DFT results

WCoNiCu (Pmmm) | HSEsol | volume per atom 11.6 Å³ per atom
Cs2KTiF6 (Fm-3m) | r2SCAN-L | magnetic moment 0.10 μB per atom
LaCoIr (Imma, orthorhombic), at 10 GPa | MACE-MPA-0 (machine-learned potential) | volume per atom 16.8 Å³ per atom
La3MnAlS7 (P63, hexagonal), no spin | hybrid DFT (HSE06) (remark: doubtful: it includes the strain energy of another functional's geometry) | energy relative to the FM-initialized state 2974 meV per Mn atom
FeCo2Ga3 (P4/mmm, tetragonal) | hybrid DFT (HSE06) (remark: doubtful: the cell isn't fully relaxed) | calculated band-gap energy 0.00 eV
N (Cmcm), at 1.5 GPa | B1WC | calculated band-gap energy 8.72 eV [lab value: N2 (Pa-3): optical gap = 8.5 eV (film, 6 K, VUV absorption)]
antifluorite dipotassium hexabromoosmate | DFT (PBEsol) | electronic DOS in a window of about ±0.2 eV centered on the Fermi energy 0.528 states/eV per atom | electron spin polarization in an energy window around E_F -95.89 % | maximum site-projected spin moment 1.285 μB
Mg2BeZn2Te5 (I-4m2, tetragonal), -2.4% uniaxial strain along [110], other dimensions held | hybrid DFT (HSE06) | average nearest-neighbor distance 2.626 Å | distance from beryllium to the closest atom in its first coordination shell 2.499 Å | d_max from Be to its first coordination shell 2.499 Å
Hg3STe2 (C2, monoclinic), C2 order with 48% unlike pairs | MACE-MPA-0 (machine-learned potential) (remark: doubtful: a label or description may not fit the structure that was computed) | energy measured from that of the C2 ordering with an unlike-pair fraction of 38% -1.675 meV/atom
ZrV2N (Cmmm, orthorhombic), at 10 GPa | PBEsol+DMFT | highest long-lived on-site d-electron moment in the paramagnetic (PM) phase 0.214 μB | largest instantaneous d-shell moment m_inst 1.826 μB | mass enhancement m*/m 1.242
InGa3Al3As7 (R3m), -0.75% biaxial strain in the (0001) plane | r2SCAN+D4 | direction-averaged hole mass m_h (harmonic mean) 0.257 m_0 | strain energy 1.361 meV/atom | average in-plane stress (tensile positive) -1.263 GPa
Ba2BiAsO6 (Fm-3m, cubic) | MACE-MPA-0 (machine-learned potential) | E_form -2.07 eV per atom
V4Pd (Fmmm), at 8 GPa | DFT (PBEsol) | volume per atom 12.8 Å³ per atom
Cs2LaYO4 (P2/m) | SCAN+rVV10 | electron effective mass 0.50 m_0
La2TaN3O (Immm) | HISS | lowest optical phonon frequency at Γ (imaginary shown as negative) -135.0 1/cm
CoPt6Al (P4/mmm, tetragonal) | PBEsol+DMFT | calculated band-gap energy 0.00 eV
YAlCl6 (C2, monoclinic), -2% biaxial strain in the (001) plane | HSE06+D3 | calculated band-gap energy 6.00 eV
MgCdZn2O4 (R3m, rhombohedral), +2% uniaxial strain along [0001] | DFT (PBEsol) | calculated minimum vertical band gap 0.374 eV
Mg2CrTaN4 (P2/m, monoclinic) | DFT (PBEsol) | Hill shear modulus 159.6 GPa | polycrystalline Young's modulus (Hill) 383.2 GPa | maximum site-projected spin moment 2.411 μB | Poisson's ratio (Hill) 0.200 | polycrystalline longitudinal sound velocity 7.721 km s⁻¹ | polycrystalline transverse sound velocity 4.726 km s⁻¹
Cs2CrOBr5 (I4mm, tetragonal) | DFT (PBEsol) | volume per atom 31.8 Å³ per atom
SrAlGeH (P3m1), +2% biaxial strain in the (10-10) plane | DFT (r2SCAN) (remark: without LO-TO splitting) | top zone-centre optical mode 1289 1/cm [lab value: unstrained SrAlGeH (P3m1): highest zone-centre phonon = 1220 cm⁻¹ (powder, FT-IR absorption in a KBr pellet)]
SiO2 (silicon(IV) oxide) (P6322, hexagonal), -2% uniaxial strain along [1-100] | HSE06+BSE | exciton binding energy (lowest direct state) 1.340 eV | refractive index n at 589 nm with electron-hole interaction 1.521 [lab value: unstrained SiO2 (phase not stated): refractive index = 1.55 (average index); unstrained SiO2 (α-quartz, P3121): exciton binding energy = 0.6 eV (single crystal, approximate, absorption edge minus first exciton peak)]
YCo5 (P6/mmm), +2% uniaxial strain along [11-20], other dimensions held | DFT (PBEsol) | electronic DOS in a window of about ±0.2 eV centered on the Fermi energy 1.594 states/eV per atom | electron spin polarization in an energy window around E_F -77.82 % | maximum site-projected spin moment 1.490 μB | uniaxial normal stress (compression negative) 4.281 GPa [lab value: unstrained YCo5 (CaCu5 type, P6/mmm): ordered moment = 1.77 μB (for Co, 2c site, neutron diffraction)]
MgNiSn2O6 (R3) | PBEsol+DMFT | highest long-lived on-site d-electron moment in the paramagnetic (PM) phase 1.888 μB | largest instantaneous d-shell moment m_inst 1.919 μB
Ti2Rh2Co2ZnAl (Fmm2, orthorhombic) | SevenNet-l3i5 (machine-learned potential) | E_form -0.65 eV per atom
InGa3P2Sb2 (Cmm2, orthorhombic), +1.5% uniaxial strain along [100] | DFT (PBEsol) | strain energy 1.425 meV/atom | uniaxial normal stress (compression negative) 1.257 GPa
MgPdAu6 (I4/mmm, tetragonal), -1.6% biaxial strain in the (001) plane | EAM (force field) | volume per atom 16.9 Å³ per atom
Pd3Cu3Au2 (Cmmm, orthorhombic), +1% biaxial strain in the (001) plane | hybrid DFT (HSE06) | electronic DOS in a window of about ±0.2 eV centered on the Fermi energy 0.239 states/eV per atom
Mo6Ni7 (R-3m, rhombohedral) | v2-sregTM | electronic DOS in a window of about ±0.4 eV centered on the Fermi energy 1.186 states/eV per atom
SrPdAl3 (I4mm, tetragonal) | DFT (r2SCAN) | bulk modulus K 74 GPa
TaHf6 (I4/mmm, tetragonal) | hybrid DFT (HSE06) | volume per atom 22.3 Å³ per atom
CaSi2 (calcium disilicide) (P42/mnm, tetragonal) | r2SCAN+D3(BJ) | electronic DOS in a window of about ±0.2 eV centered on the Fermi energy 0.256 states/eV per atom